Calculated properties

Calculations on Bi2CoFeO6 in P4mm with r2SCAN+U yield a bandgap pressure coefficient α_P of 6.1 meV/GPa, a theoretical band-gap deformation potential dE_g/d ln V of -0.56 eV, a theoretical dE_g^dir/d ln V of 0.64 eV, a volume dependence of the magnetic moment, ∂ln m/∂ln V of 0.17 and a B of 90.4 GPa. With r2SCAN, we obtain for Ag2F2SSr2Te in P4mm, No. 99 a bandgap pressure coefficient α_P of 50.9 meV/GPa, a theoretical band-gap deformation potential dE_g/d ln V of -2.91 eV, a theoretical dE_g^dir/d ln V of -2.91 eV and a B of 57.2 GPa. Calculations on Al2CaO8Si2 in P-3c1, No. 165 with r2SCAN yield a bandgap pressure coefficient α_P of 41.1 meV/GPa, a theoretical band-gap deformation potential dE_g/d ln V of -4.30 eV, a theoretical dE_g^dir/d ln V of -4.30 eV and a B of 105 GPa. Experiment gives Al2CaO8Si2 (Ca-feldspar, P-1) a bulk modulus of 85 GPa. With r2SCAN+rVV10, we obtain for Hg2MgS3 in Cmc21, No. 36 a bandgap pressure coefficient α_P of 36.9 meV/GPa, a theoretical band-gap deformation potential dE_g/d ln V of -2.25 eV, a theoretical dE_g^dir/d ln V of -2.25 eV and a B of 60.9 GPa. Calculations on O24P6V4Zn3 in P-1, No. 2 with r2SCAN+U yield a bandgap pressure coefficient α_P of 3.7 meV/GPa, a theoretical band-gap deformation potential dE_g/d ln V of -0.50 eV, a theoretical dE_g^dir/d ln V of -0.52 eV, a volume dependence of the magnetic moment, ∂ln m/∂ln V of 0.12 and a B of 136 GPa. Calculations on BaCe2O4 in Pnma, No. 62 with r2SCAN+U yield a bandgap pressure coefficient α_P of -37.3 meV/GPa, a theoretical band-gap deformation potential dE_g/d ln V of 3.48 eV, a theoretical dE_g^dir/d ln V of 3.37 eV, a volume dependence of the magnetic moment, ∂ln m/∂ln V of 0.07 and a B of 93.3 GPa. Calculations on H3KO8S2 in P21/c, No. 14 with r2SCAN yield a bandgap pressure coefficient α_P of 132 meV/GPa, a theoretical band-gap deformation potential dE_g/d ln V of -2.16 eV, a theoretical dE_g^dir/d ln V of -2.45 eV and a B of 16.4 GPa. Calculations on K2NaH2IO6·4H2O in P-1, No. 2 with r2SCAN+rVV10 yield a bandgap pressure coefficient α_P of 67.9 meV/GPa, a theoretical band-gap deformation potential dE_g/d ln V of -2.20 eV, a theoretical dE_g^dir/d ln V of -2.20 eV and a B of 32.5 GPa. Calculations on C11H16O3 in C2221, No. 20 with r2SCAN+rVV10 yield a bandgap pressure coefficient α_P of -116 meV/GPa, a theoretical band-gap deformation potential dE_g/d ln V of 1.64 eV, a theoretical dE_g^dir/d ln V of 1.69 eV and a B of 14.1 GPa. With r2SCAN, we obtain for CsNb4Cl11 in Pmma a bandgap pressure coefficient α_P of -30.5 meV/GPa, a theoretical band-gap deformation potential dE_g/d ln V of 0.51 eV, a theoretical dE_g^dir/d ln V of 0.34 eV and a B of 16.6 GPa. With r2SCAN, we obtain for Cu2GdO4Y in P-3m1, No. 164 a bandgap pressure coefficient α_P of 2.7 meV/GPa, a theoretical band-gap deformation potential dE_g/d ln V of -0.33 eV, a theoretical dE_g^dir/d ln V of -0.36 eV, a volume dependence of the magnetic moment, ∂ln m/∂ln V of 0.02 and a B of 122 GPa. Calculations on CuGe2P3 in Cc, No. 9 with r2SCAN yield a bandgap pressure coefficient α_P of 21.7 meV/GPa, a theoretical band-gap deformation potential dE_g/d ln V of -1.96 eV, a theoretical dE_g^dir/d ln V of -4.67 eV and a B of 90.3 GPa. Experiment gives CuGe2P3 (E1, F-43m) a bulk modulus of 86.7 GPa. With r2SCAN+rVV10, we obtain for BiF5 in I4/m, No. 87 a bandgap pressure coefficient α_P of -45.4 meV/GPa, a theoretical band-gap deformation potential dE_g/d ln V of 1.01 eV, a theoretical dE_g^dir/d ln V of 1.67 eV and a B of 22.1 GPa. Calculations on NiO2 in P63mc, No. 186 with r2SCAN+U+rVV10 yield a bandgap pressure coefficient α_P of -63.5 meV/GPa, a theoretical band-gap deformation potential dE_g/d ln V of 2.95 eV, a theoretical dE_g^dir/d ln V of 1.65 eV and a B of 46.5 GPa. With r2SCAN, we obtain for CdZn4O5 in I-4m2 a bandgap pressure coefficient α_P of 3.9 meV/GPa, a theoretical band-gap deformation potential dE_g/d ln V of -0.55 eV, a theoretical dE_g^dir/d ln V of -0.55 eV and a B of 140 GPa. Calculations on pyrite-type MnSe2 in Pa-3, No. 205 with r2SCAN yield a bandgap pressure coefficient α_P of -61.9 meV/GPa, a theoretical band-gap deformation potential dE_g/d ln V of 3.48 eV, a volume dependence of the magnetic moment, ∂ln m/∂ln V of 0.24 and a B of 56.3 GPa. Experimentally, it has a bulk modulus of 56.1 GPa (powder, synchrotron X-ray diffraction in a diamond-anvil cell).